r2SCAN+D4 run on ordered Ga₀.₈Al₀.₂Sb in R3m finished: calculated smallest direct gap = 0.591 eV [observed: Ga0.8Al0.2Sb (alloy, F-43m): band gap 0.94 eV (300 K, cast ingot, p-type 8.6e17 to 2.8e18 cm-3, optical)]
PET-MAD-S 1.6 (machine-learned potential) run on ZnSiBi₂ in R3m finished: elastic constant C44 = 19.11 GPa, Poisson's ratio (Hill average) = 0.298, longitudinal speed of sound in a polycrystal = 3.163 km/s, transverse speed of sound in a polycrystal = 1.696 km/s, elastic Debye temperature = 179.5 K
PBE run on CuSnO₂ in Pm finished: density of states within about 0.4 eV of the Fermi level = 0.346 states/eV per atom
rev-vdW-DF2 run on CdI2-type HfSe₂, 2D sheet, 2L finished: electron affinity = 5.24 eV
PBEsol run on Au in Im3̄m, (110) surface plane, thickness t = 11.5 Å finished: density of states within about 0.2 eV of the Fermi level = 0.308 states/eV per atom
PBEsol run on Ti₂CO in R3̄m, neutral Ti vacancy, 28-atom supercell finished: density of states within about 0.4 eV of the Fermi level = 0.335 states/eV per atom
PBE run on SnSi₂Ge₃ in P3m1, substitutional Bi impurity at the Sn site, 1/4 substitution (remark: doubtful) finished: substitution energy = 0.86 eV
r2SCAN+rVV10 run on ordered SnSSe₀.₅Te₀.₅ in P3m1, substitutional Br impurity at the S site (site 3 of 4), 1/12 substitution finished: density of states within about 0.4 eV of the Fermi level = 0.230 states/eV per atom
SevenNet-l3i5 (machine-learned potential) run on W₂MoN₃ in P6̄m2 finished: energy of formation = -0.19 eV per atom
r2SCAN+D3(BJ)-ATM run on Ce₂LaO₃ in P3̄m1, neutral native La interstitial, 24-atom supercell (remark: doubtful) finished: density of states within about 0.4 eV of the Fermi level = 1.070 states/eV per atom
PBEsol run on cubic diamond (C), (110) surface plane, 3.8 Å thick hydrogen-passivated film finished: electron affinity = 1.09 eV
PBEsol run on Zr₂PtNiSn₂ in R3m finished: lattice constant a = 4.393 Å, lattice constant c = 21.51 Å
MACE-MPA-0 (machine-learned potential) run on ordered Sn₀.₁₂₅Si₀.₃₇₅Ge₀.₅ in P3m1, neutral Ge vacancy (site 4 of 4), 32-atom supercell, elemental reference states finished: defect formation energy = 2.63 eV
PET-OMat-S (machine-learned potential) run on Ni₂InSb in Pmn2₁, (100) surface plane, thickness t = 5.7 Å finished: surface energy = 1.05 J/m²
PW91 run on TiSi₂, (001)-oriented slab, ~9 Å thick, outermost Ti replaced by Zr finished: density of states within about 0.2 eV of the Fermi level = 0.620 states/eV per atom
PBE run on GeSiN2O in Cc (remark: doubtful: it includes the strain energy of another functional's geometry) finished: energy of formation = -1.00 eV per atom
PW91 run on WC-type NbN in P-6m2, (11-20) surface, 7.3 Å film (remark: doubtful: it includes the strain energy of another functional's geometry) finished: surface energy = 3.02 J/m²
PBE run on NbW in Cmmm, (100) surface plane, thickness t = 9.6 Å finished: density of states within about 0.2 eV of the Fermi level = 1.236 states/eV per atom
r²SCAN run on Pd₄Ni₂Ge₃ in Amm2 finished: lattice constant a = 3.555 Å, lattice constant b = 10.90 Å, lattice constant c = 6.498 Å
HSE06@PBE run on WSeTe in P6₃mc finished: calculated smallest direct gap = 1.726 eV
rev-vdW-DF2 run on ordered GeSe₀.₇₅S₀.₂₅ in Pm finished: energy of formation = -0.28 eV per atom
r²SCAN run on MgLiBi in F4̄3m, (110) surface plane, thickness t = 6.9 Å finished: electron affinity = 3.20 eV
PBE run on ZnSiO₃ in Cm finished: calculated widest gap near the Fermi level = 1.057 eV, calculated gap between filled and empty levels = 1.057 eV
optB88-vdW run on TaNbS3Se in P3m1, neutral C interstitial, 24-atom cell, from the pure elements (remark: doubtful: it includes the strain energy of another functional's geometry) finished: defect formation energy = 3.31 eV
PBEsol run on KN3 in C2/m finished: volume = 20.2 Å³ per atom [observed: KN3 (I4/mcm): volume 16.62 Å³/atom (diffraction)]
PBE+D3(BJ) run on ordered In₀.₅Ga₀.₅Se in P3m1, 2D sheet, 1L finished: cleavage energy = 0.30 J/m²
PBE run on MgSiO₃, (001)-oriented slab, ~7 Å thick, outermost O replaced by Se finished: ionization potential = 4.90 eV
PBE run on LaSi in Cmcm finished: lattice constant a = 4.588 Å, lattice constant b = 13.44 Å, lattice constant c = 6.650 Å [observed: a = 4.562, b = 13.48, c = 6.626 Å (on the paper's own axes)]
PBE run on CuAuSn, (001) film, about 13 Å thick ({001} on the underlying tetragonal axes) finished: work function = 4.49 eV
MS2 run on stishovite (SiO₂) in P4₂/mnm, substitutional F impurity at the O site, 1/16 substitution (remark: doubtful: it includes the strain energy of another functional's geometry) finished: substitution energy = 5.26 eV
r²SCAN run on monoclinic HfO₂ in P2₁/c, (001) surface plane, thickness t = 7.9 Å (remark: doubtful: it includes the strain energy of another functional's geometry) finished: surface energy = 1.62 J/m²
r2SCAN+rVV10 run on ordered Sn₂.₅Ge₀.₅C₂ in Cm, neutral Sn vacancy (site 5 of 5), 30-atom supercell, elemental reference states finished: defect formation energy = 5.21 eV